At the MS2 level, Al2In2GaP3As2 (space group Pm) shows a calculated E_gap of 1.10 eV.
Measurements on BN (R3m) find an optical gap of 6.15 eV (film, 1 layer, 4 K, deep-UV reflectance contrast). At the HSE06 hybrid DFT level, an isolated sheet of r-boron nitride (space group #160) (number of layers: 3) shows a calculated E_gap of 5.55 eV.